Computed values

r²SCAN+rVV10 gives monoclinic ordered NaSn0.5Ge0.5P [Pm, #6] an atomic volume of 23.4 A^3/atom.
r2SCAN meta-GGA predicts that hexagonal MnWN2 [P63/mmc, #194] has an atomic volume of 10.1 A^3/atom.
r2SCAN meta-GGA predicts that trigonal MoRe2C [P3m1, #156] has an atomic volume of 12.6 A^3/atom.
r2SCAN meta-GGA gives cubic ReTeS [F-43m, #216] an atomic volume of 21.7 A^3/atom. When it is measured, the volume is 21.19 Å³/atom (diffraction).
r2SCAN meta-GGA predicts that tetragonal WIr [P4/mmm, #123] has an atomic volume of 14.9 A^3/atom. In the lab, WIr (Pmma) shows a volume of 14.78 Å³/atom (diffraction).
r²SCAN+rVV10 gives rhombohedral Ba3Sc4O9 [R-3, #148] an atomic volume of 14.3 A^3/atom.
r2SCAN meta-GGA gives hexagonal MnV2S3 [P63/mcm, #193] an atomic volume of 16.2 A^3/atom.
r²SCAN+rVV10 gives orthorhombic MgBe3Se4 [Amm2, #38] an atomic volume of 19.2 A^3/atom.
DFT (PBEsol) gives HfTiCN [R3m] an atomic volume of 10.8 A^3/atom.
r2SCAN meta-GGA gives orthorhombic YVO3 [Pnma, #62] an atomic volume of 11.2 A^3/atom. Experiment gives it a volume of 11.14 Å³/atom (diffraction).
r2SCAN meta-GGA predicts that cubic Ti7N8 [Fm-3m, #225] has an atomic volume of 9.9 A^3/atom.
r²SCAN+rVV10 predicts that monoclinic BiIn3Se6 [C2/m, #12] has an atomic volume of 27.4 A^3/atom.